## monoclinic SnSSe (Cm, #8), two-dimensional (2D) nanosheet, thickness of 2 layers
r²SCAN+rVV10 results
remark: doubtful
ionisation energy: 6.3 eV

## cristobalite-type GeO$_2$ (P4$_1$2$_1$2, #92), (001) surface plane, 7.3-Å-thick slab
PET-OMAD-S+D3(BJ) (machine-learned potential) results
surface energy σ: 1.7 J/m²

## orthorhombic MoO$_3$
rev-vdW-DF2 results
average volume per atom: 13 Å³/atom
experiment: volume = 12.68 Å³/atom (293 K, diffraction)

## tetragonal NaYAgIn (P4mm, #99)
GGA-PBE results
average volume per atom: 25 Å³/atom